DFT results

[PET-OMat-S (machine-learned potential)] FeRh₂Al (#123): ΔEf = -0.57 eV per atom
[r2SCAN meta-GGA] SrNiPdGe (P-6m2): ΔEf = -0.54 eV per atom
[r2SCAN meta-GGA] PbMnWO6 (P312), spins parallel: largest atomic spin magnetic moment = 2.818 μ_B
[r2SCAN meta-GGA] Be2IrZnO6 (R-3) (remark: doubtful: the gap is so narrow that the bands may be crossed or inverted): calculated band-gap energy = 0.05 eV
[SevenNet-l3i5 (machine-learned potential)] UH₂O₄ (#64), +1% equibiaxial strain in (100): mean atomic volume = 11.1 A^3/atom; vs experimental value: unstrained UH2O4 (Pbca): volume = 12.59 Å³/atom (diffraction)
[GAM] Ga₄NP₂As (#6): ΔEf = -0.17 eV per atom
[DFT (PBEsol)] Ni₂AgS₄ (#10): mean atomic volume = 16.5 A^3/atom
[PET-MAD-S 1.6 (machine-learned potential)] carbon (#206): mean atomic volume = 5.6 A^3/atom; vs experimental value: C (Fd-3m): volume = 5.67 Å³/atom (293 K, diffraction)
[PBEsol+SOC] NpMn₂ (#227) (remark: doubtful: the run may have ended in a false, metastable or unconverged electronic or spin state): total magnetic moment per atom = 0.32 μB per atom; vs experimental value: NpMn2 (Laves phase, Fd-3m): saturation moment per atom = 0.133 μB (polycrystal, 5 K, extrapolated to saturation)
[EAM (force field)] Ni₅Co₂Pt₄ (#8) (remark: without LO-TO splitting): highest-frequency Γ mode without LO–TO splitting = 268 cm^-1
[GFN1-xTB (tight binding)] InAl₄As₄Sb (#119), +1.6% equibiaxial strain in (001): strain energy = 1.399 meV/atom, half-trace of the in-plane stress tensor (compression negative) = 0.562 GPa
[HSE06 hybrid DFT] Li₂NiBr₅ (#8), +1.6% (010) biaxial strain, out-of-plane dimension fixed: largest atomic spin magnetic moment = 1.004 μ_B